Calculated properties

L12 AgCu₃ (Pm3̄m) by HSE12s -> bulk modulus B_0 104 GPa
SnPt₄S₇Se₃ (P3m1) by HSE06+D3(BJ) -> calculated E_g^dir 1.416 eV
Bi₂FeScO₆ (P4/mmm), in the Bi₂FeAlO₆ lattice by OFR2 -> near-Fermi-level density of states (DOS, window half-width ≈ 0.2 eV) 0.309 states/eV per atom, spin polarization near the Fermi level -92.17 %, maximum spin magnetic moment on a single atom 0.919 μB
Ti₂Br₅Cl (Amm2) by PBEsol+DMFT -> maximum dynamically screened moment of a d shell in the paramagnetic state 0.553 μB, maximum equal-time d-shell moment 1.453 μB, mass enhancement factor 1.662
FeSb2O6 (P-31m), P-31m order with 67% unlike pairs by r2SCAN -> volume per atom 12 Å³/atom
xenon (Xe) (Im3̄m), at p = 4.5 GPa by HSE06+D3 -> calculated E_g^dir 7.702 eV; vs expt.: Xe (Fm-3m) at ambient pressure: band gap = 9.33 eV (limit of the j=3/2 exciton series)
Fe₂Mn₂Pd₃ (R3m) by MACE-MPA-0 (machine-learned potential) (remark: not the ground state; without LO-TO splitting) -> top zone-centre optical mode 225 1/cm
MgPd5Cd2 (I4/mmm) by r2SCAN -> near-Fermi-level density of states (DOS, window half-width ≈ 0.2 eV) 0.218 states/eV per atom, shear modulus (VRH average) 40.08 GPa, E_VRH 109.4 GPa, single-crystal elastic constant C11 198.1 GPa, single-crystal elastic constant C12 74.89 GPa, single-crystal elastic constant C13 130.1 GPa
MnCu₂ (P2₁/m) by BEEF-vdW -> near-Fermi-level density of states (DOS, window half-width ≈ 0.4 eV) 0.451 states/eV per atom, maximum spin magnetic moment on a single atom 3.224 μB
Cu₁₂Zn₃Sn (P4/mmm) by PBEsol -> density 9.079 g/cc, mean nearest-neighbour (NN) spacing 2.553 Å, lattice constant a 3.695 Å, c 14.43 Å, Cu-site bond length averaged over the 12 nearest neighbours 2.593 Å
Ca₂AlCrF₁₀ (P1̄), at p = 6 GPa by PBEsol -> maximum spin magnetic moment on a single atom 2.788 μB
Pt₅SSe₄Te₅ (P3m1), ε_biax = +1% in the (0001) plane, all other strains zero by HSE06+D3(BJ) -> calculated band gap 0.0 eV
Fe₄IrNiSi₂ (P4̄m2) by TM -> near-Fermi-level density of states (DOS, window half-width ≈ 0.2 eV) 0.635 states/eV per atom, spin polarization near the Fermi level -17.74 %, maximum spin magnetic moment on a single atom 2.711 μB
Pt₂SnSi (P2₁/m), in the Pt₂GaSi lattice by PBEsol -> mean nearest-neighbour (NN) spacing 2.435 Å, Sn-site bond length averaged over the 8 nearest neighbours 2.711 Å
I-Cu2WS4 (I-42m) by LDA -> bulk modulus B_0 36 GPa
In₅PAs₃Sb (Imm2) by PBEsol -> volume per atom 29 Å³/atom